tetragonal Sn3Sc4Y2O2 [I4/mmm, No. 139], As atom occupying a Sn lattice site (8-fold site), 1 in 9 by optPBE-vdW -> density of states within about 0.4 eV of the Fermi level 0.558 states/eV per atom
orthorhombic TaCuRb2S4 [Fddd, No. 70], neutral Rb-site vacancy, 32-atom cell by GGA-PBEsol -> net spin moment of the cell 0.921 μB, largest spin moment on one atom 0.092 μB
cubic HgFr2F6 [Fm-3m, No. 225] by r²SCAN (remark: doubtful: the average over energy may be far from the value at the Fermi level itself, and can even change the other way) -> density of states within about 0.4 eV of the Fermi level 0.616 states/eV per atom
monoclinic Y3GeTe2 [C2/m, No. 12], Sc atom occupying an Y lattice site (site 2 of 2), 1 in 18 by GGA-PBEsol -> substitution energy 0.53 eV
galena (lead(II) sulfide) [Fm-3m, No. 225], Er atom occupying a Pb lattice site, 1 in 16 by r²SCAN -> substitution energy -3.14 eV
rhombohedral Sn3VS8 [R-3m, No. 166] by r²SCAN (remark: doubtful: the run may have ended in a false, metastable or unconverged electronic or spin state) -> density of states within about 0.4 eV of the Fermi level 0.406 states/eV per atom, spin polarisation near the Fermi level 61.55 %
hexagonal InCu3Au2 [P-62m, No. 189] by r2SCAN+SOC (remark: doubtful: it includes the strain energy of another functional's geometry) -> energy of formation -0.01 eV/atom
hexagonal ordered W0.5Mo0.5S2 [P-6m2, No. 187], neutral S-on-W antisite defect, 24-atom cell by LAK -> calculated widest gap near the Fermi level 0.254 eV, calculated gap between filled and empty levels 0.243 eV; vs lab value: undoped W0.5Mo0.5S2 (alloy, P63/mmc): band gap = 1.4 eV (photoluminescence at ambient conditions)